Ti6OsAs (space group Pm-3, no. 200) by PBE → volume 16 Å³/atom
NaWO3 (space group Pm-3m) by r2SCAN → volume 12 Å³/atom [experiment: volume = 11.50 Å³/atom (diffraction)]
HfAuAl (space group P4122, no. 91) by r2SCAN → volume 18 Å³/atom
CuPS4 (space group C2/c, no. 15) by r2SCAN+rVV10 → volume 24 Å³/atom
Mn3ScO5H (space group C2/m, no. 12) by r2SCAN+rVV10 → volume 12 Å³/atom
ZrOSe (space group R-3m, no. 166) by r2SCAN+rVV10 → volume 18 Å³/atom
BaMn5O6 (space group P31m, no. 157) by r2SCAN+U → volume 15 Å³/atom
BaLaFe7 (space group R-3m, no. 166) by PBE → volume 17 Å³/atom
La3HfSb5 (space group P-31m, no. 162) by r2SCAN+rVV10 → volume 31 Å³/atom
LiBePO4 (space group I-4) by HSE06 → volume 10 Å³/atom
MgTi2O2(AsO4)2 (space group P21/c, no. 14) by r2SCAN → volume 13 Å³/atom
Na2AuP (space group Cmcm) by r2SCAN → volume 21 Å³/atom
BaPtGe2As (space group I4mm, no. 107) by r2SCAN → volume 22 Å³/atom
β-molybdenum trioxide, without spin polarization by r2SCAN+U → volume 13 Å³/atom [experiment: MoO3 (Pnma): volume = 12.68 Å³/atom (293 K, diffraction)]
CuO (cupric oxide) (space group I4/mmm, no. 139) by PBE → volume 12 Å³/atom [experiment: CuO (C2/c): volume = 9.85 Å³/atom (diffraction)]
SrCuBi (space group P63/mmc) by r2SCAN → volume 28 Å³/atom
CsLaIrO6 (space group P312, no. 149) by r2SCAN → volume 21 Å³/atom
AgSbTe2 (space group R-3m) by PBE → volume 29 Å³/atom [experiment: AgSbTe2 (P4/mmm): volume = 27.91 Å³/atom (293 K, diffraction)]
RaGdMn2O5 (space group P4/mmm, no. 123) by r2SCAN → volume 13 Å³/atom
Ag2RuNbO6 (space group C2, no. 5) by r2SCAN → volume 14 Å³/atom
SeS2 (selenium disulfide) (space group C2, no. 5) by HSE06+D3 → volume 25 Å³/atom
ZrWC2 (space group R-3m, no. 166) by r2SCAN → volume 11 Å³/atom
Ag4Al2Si3O10 (space group Pmm2, no. 25) by r2SCAN → volume 17 Å³/atom
Rb2IrCl6 (space group Fm-3m) by r2SCAN+rVV10 → volume 26 Å³/atom